Calculated properties

crystal	symmetry	case	functional	average volume per atom [Å^3/atom]	experimental value
LaCo₄Ni	P6̄m2, hexagonal	-	DFT-r2SCAN	14.5	-
spinel nickel germanate	-	-	DFT-r2SCAN	9.9	-
CuCdO₂	Pmma, orthorhombic	-	r2SCAN+U	11.7	-
V₂SiSe₅	P1̄, triclinic	-	r2SCAN+rVV10	22.2	-
FeHfZrS₅	C2/m, monoclinic	-	HSE06+D3	20.0	-
Zn₂Ti₃O₈	Cmce, orthorhombic	-	DFT-r2SCAN	11.4	-
Fe(OH)3·H2O	R3	-	r2SCAN+U+rVV10	7.9	-
ScMgAsTe	Pnma, orthorhombic	-	r2SCAN+rVV10	23.1	-
YIF₈	P2₁, monoclinic	spin-paired calculation	r2SCAN+rVV10	15.0	-
CoB (cobalt monoboride)	Cmcm, orthorhombic	-	DFT-r2SCAN	7.6	CoB (Pnma): volume = 7.86 Å³/atom (diffraction)
Y2Fe4AlSi3	Amm2	-	DFT-r2SCAN	16.0	-
SnMo2O6	P21/c	-	DFT-r2SCAN	11.4	-
V₃NiSb₅	Fmmm, orthorhombic	-	r2SCAN+rVV10	19.7	-
Mn₂VO₅	C2/c, monoclinic	-	DFT-r2SCAN	12.2	-
Ca2Bi2(AsO4)(PO4)2Cl	P1	-	DFT-r2SCAN	15.0	-
YInW₂N₆	Pmmm, orthorhombic	-	DFT-r2SCAN	14.8	-
ScZr₃N₅	C2/m, monoclinic	-	DFT-r2SCAN	12.1	-
Ca₉Sn₃O	P3̄m1, trigonal	-	DFT-r2SCAN	27.9	-
Fe₃SnSi	Pm, monoclinic	-	DFT-r2SCAN	15.9	-
Cu₂Hg₂SnO₅	P1, triclinic	-	r2SCAN+rVV10	13.3	-
LiAg₂VO₄	Pmn2₁, orthorhombic	-	DFT-r2SCAN	13.2	-
Ca₄MgO₅	R3̄m, rhombohedral	spin-paired calculation	r2SCAN+U	12.9	-
Ag₂BiGeO₅	P1̄, triclinic	-	r2SCAN+rVV10	13.8	-
CuSnCl₃	R3c, rhombohedral	-	DFT-r2SCAN	26.6	-
PdGeO4	I41md	-	DFT-r2SCAN	10.0	-
V2RuAg	P4/mmm	-	DFT-r2SCAN	14.5	-
FeGa2Sn	C2221	-	DFT-r2SCAN	18.1	-
MoCr3C2	P-3m1	-	DFT-r2SCAN	10.8	-
Ag₂Ir₂O₅	Pmm2, orthorhombic	-	DFT-r2SCAN	12.1	-
TiNbCrMnNi	Cm, monoclinic	-	DFT-r2SCAN	13.9	-
antifluorite distrontium silicide	-	-	DFT-r2SCAN	37.0	Sr2Si (Pnma): volume = 33.35 Å³/atom (diffraction)
D03 Fe₃Co	Fm3̄m, cubic	-	DFT-r2SCAN	11.4	-